Pt2Si [P-62m]
functional: vdW-DF2
density of electronic states g(E) within roughly 0.2 eV on either side of the Fermi level: 0.211 states/eV per atom

NbW₃S₈ [Cm, No. 8], nanosheet, layer count 2
functional: r²SCAN+D3(BJ)
nearest-neighbor distance averaged over all atoms: 2.410 Å
vertical height h between the lowest and highest atoms: 9.168 Å
average interlayer spacing: 6.062 Å

ScN [Fm-3m]
functional: DFT-LDA
density of electronic states g(E) within roughly 0.4 eV on either side of the Fermi level: 0.043 states/eV per atom

alpha-GeSe [Pnma], sheet, 3 layers
functional: rev-vdW-DF2
ionization potential (IP): 4.72 eV
experimental value: GeSe (orthorhombic (GeS-type, Pnma)): ionisation energy = 5.47 eV (photoemission)